Computed values

- Al$_{3}$B$_{3}$N$_{5}$Sb (No. 38): r2SCAN+D3(BJ) theoretical energy band gap 0.00 eV
- ordered InSe$_{0.25}$S$_{0.75}$ (No. 156): PBE+D3(BJ) single-crystal elastic constant C13 13.10 GPa, single-crystal elastic constant C33 38.27 GPa, single-crystal elastic constant C44 9.63 GPa, ν$_{VRH}$ 0.272
- In$_{3}$Ga$_{2}$AlP$_{6}$ (No. 8): DFT-r2SCAN mean distance between the phosphorus site and the 4 closest atoms 2.463 angstrom
- Li$_{3}$PO$_{4}$ (No. 62): DFT-PBEsol m$_{e}$* 0.62 m_e
- Ga3P2Bi (I-4m2): PET-OMAD-S (machine-learned potential) (remark: without LO-TO splitting) maximum zone-center phonon frequency (no LO-TO splitting) 329 1/cm
- Ag3NaCl2Br2 (R-3m), at 1 GPa: DFT-PBE lattice parameter a 4.045 angstrom, lattice constant c 39.15 angstrom, ρ 5.184 g cm⁻³, average nearest-neighbour interatomic distance 2.837 angstrom, mean distance between the sodium site and the 6 closest atoms 2.821 angstrom
- LiCrF3 (P213): DFT-PBEsol magnetic moment per atom 0.80 μ_B/atom
- ZrNi (No. 123), pressurized to 7.5 GPa: PET-MAD-S 1.6 (machine-learned potential) cell volume per atom 15.4 Å³/atom; vs expt.: ZrNi (Cmcm) at ambient pressure: volume = 16.65 Å³/atom (diffraction)
- B2 AlPd (No. 221), +1.6% [110] uniaxial strain, lateral dimensions fixed: PET-OMAD-S (machine-learned potential) lowest zone-centre optic mode frequency (negative when imaginary) 216.9 1/cm
- ScRh$_{3}$Co$_{3}$P$_{4}$ (No. 6): DFT-PBEsol density of states within about 0.4 eV of the Fermi energy 0.589 states/eV per atom
- beta-HgS (F-43m): revPBE G$_{H}$ 15.50 GPa, E$_{VRH}$ 41.70 GPa, single-crystal elastic constant C11 55.61 GPa, single-crystal elastic constant C12 39.57 GPa, single-crystal elastic constant C44 24.04 GPa, ν$_{VRH}$ 0.345; vs expt.: C11 = 81.3 GPa (cubic), C12 = 62.2 GPa (cubic), C44 = 26.4 GPa (β, 300 K)
- β-LiGaO$_{2}$, -1% (010) biaxial strain: mBJ directionally averaged hole effective mass (harmonic mean) 1.579 m_e